| Formula | Symmetry | Case | Method | Remark | Result | measured |
|---|---|---|---|---|---|---|
| Cu3Sc2AlO6 | C2/m | - | SevenNet-0 (machine-learned potential) | - | minimum optical phonon frequency ω_min at the Γ point (imaginary modes negative) 33.28 cm⁻¹ | - |
| AlSb | - | two-dimensional (2D) nanosheet | r²SCAN | without LO-TO splitting | top zone-centre optical mode 315 cm⁻¹ | - |
| rock salt HfN | - | - | GGA-PBE | doubtful | Hill-averaged shear modulus GH 154.9 GPa; Hill-averaged Young's modulus 389.0 GPa; C11 576.1 GPa; ν (Hill average) 0.255; polycrystalline longitudinal sound velocity 5.888 km/s; polycrystalline transverse sound velocity 3.376 km/s | shear modulus = 174 GPa (rock salt), Young's modulus = 498 GPa (rock salt, orientation average from single-crystal elastic constants), C11 = 679 GPa (rock salt), Poisson's ratio = 0.25 (cubic) |
| SnHfSr2O6 | P4/mbm | - | r²SCAN | - | formation energy per atom -3.13 eV/atom | - |
| ZrHfSe4 | - | two-dimensional (2D) nanosheet, uniaxially strained in-plane by +2.4%, normal to a shortest lattice vector | GGA-PBEsol | - | IP 5.51 eV | - |
| Al2CuPt | P2/m | (001) plane strained biaxially by -3% | DFT-LDA | - | volume 13.2 Å3/atom | - |
| Ti2PbSiO8 | P3m1 | at 4 GPa | PET-OMAD-S (machine-learned potential) | - | volume 23.3 Å3/atom | - |
| InCsS2 | I4/mcm | - | GGA-PBEsol | - | C13 7.49 GPa; C33 96.66 GPa; C44 9.77 GPa; ν (Hill average) 0.272; polycrystalline longitudinal sound velocity 3.046 km/s; polycrystalline transverse sound velocity 1.704 km/s | - |
| SiGe | P3m1 | - | SevenNet-l3i5 (machine-learned potential) | - | Hill-averaged shear modulus GH 39.49 GPa; Hill-averaged Young's modulus 101.4 GPa; C11 133.3 GPa; C12 51.31 GPa; C13 49.09 GPa; C33 139.0 GPa | - |
| PdSr2O3 | Immm | - | r²SCAN | - | calculated bandgap energy 0.53 eV | - |
| Ta4Ag2O11 | R-3c | lattice parameters set to Na2Ta4O11 values | r²SCAN | - | effective mass of electrons 0.51 mₑ | - |
| TiTaCo2 | Pmm2 | - | GGA-PBEsol | - | DOS within ~0.2 eV of EF 0.971 states/eV per atom; Fermi velocity averaged over the Fermi surface 2.616 10⁵ m/s | - |
| β-Sn | I41/amd | +2% biaxial strain in the (001) plane | GFN1-xTB (tight binding) | - | E(ε) − E(0) 13.82 meV atom⁻¹; ⟨σ∥⟩ (tension positive) 4.798 GPa | - |
| Ba2SeS | P4/mmm | (001) biaxial strain, ε∥ = +3.6%, ε⊥ = 0 | B3PW91 | - | calculated lowest direct bandgap 3.434 eV | - |
| NiCoSi4 | R-3m | - | GGA-PBE | - | volume 13.0 Å3/atom | - |
| WTa2ZrC4 | Cmmm | (010) plane strained biaxially by +1% | GGA-PBEsol | - | DOS within ~0.2 eV of EF 0.314 states/eV per atom | - |
| HgPbTe2 | R-3m | at 1 GPa | r²SCAN | - | length of lattice vector a 4.451 Å; c-axis length 21.53 Å; mass per unit volume 8.942 g/cc; avg. NN distance rNN 3.105 Å | - |
| PbTlI3 | Pm-3m | at 2 GPa | GGA-PBEsol | - | directionally averaged hole effective mass (harmonic mean) 0.087 mₑ | - |
| Y2O3 | Pbcn | lattice parameters set to In2O3 values | MACE-MPA-0 (machine-learned potential) | - | bulk modulus B 238 GPa | Y2O3 (C-type cubic bixbyite, Ia-3): bulk modulus = 147 GPa (powder, high-pressure XRD) |
| LiMn2O3 | C2/c | +1% biaxial strain in the (100) plane | MACE-MPA-0 (machine-learned potential) | not the ground state | E(ε) − E(0) 1.256 meV atom⁻¹; ⟨σ∥⟩ (tension positive) 1.946 GPa | - |
| LuScO3 | P-3m1 | - | MACE-MPA-0 (machine-learned potential) | - | formation energy per atom -3.66 eV/atom | - |
| Sr2HfTiO6 | P4/mmm | +1.5% biaxial strain in the (001) plane | MACE-MPA-0 (machine-learned potential) | - | volume 13.5 Å3/atom | - |
| Ni6PtFe | Pmm2 | (001) biaxial strain, ε∥ = +1.5%, ε⊥ = 0 | GGA-PBEsol | doubtful | E(ε) − E(0) 7.667 meV atom⁻¹ | - |
| ZrCl4 | P2/c | - | PBE+D3(BJ) | - | volume 27.2 Å3/atom | volume = 27.82 Å³/atom (diffraction) |
| Au2CaSi2 | I4/mmm | - | BLYP | - | DOS within ~0.2 eV of EF 0.284 states/eV per atom | - |
| Ga4P2AsSb | Pmm2 | (100) plane strained biaxially by +1% | GGA-PBE | - | volume 24.0 Å3/atom | - |
| Ga2InYO6 | P-3m1 | - | MACE-MPA-0 (machine-learned potential) | - | formation energy per atom -2.36 eV/atom | - |
| Sn2CdBaO6 | R3 | - | GGA-PBE | - | formation energy per atom -1.76 eV/atom | - |
| Cu2AgCo2 | C2/m | +2% [001] uniaxial strain | GGA-PBEsol | - | net magnetization 0.65 μB per atom | - |
| Al6WTi | P4/mmm | - | DFT-LDA | - | DOS within ~0.2 eV of EF 0.353 states/eV per atom | - |
| NiW | P4/mmm | +1.2% shear strain between [100] and [001] | AM05 | - | DOS within ~0.2 eV of EF 0.908 states/eV per atom; E(ε) − E(0) 1.062 meV atom⁻¹; stress in shear 2.177 GPa | - |
| CdZn9 | Amm2 | +0.75% biaxial strain in the (001) plane | SevenNet-0 (machine-learned potential) | - | volume 16.1 Å3/atom | - |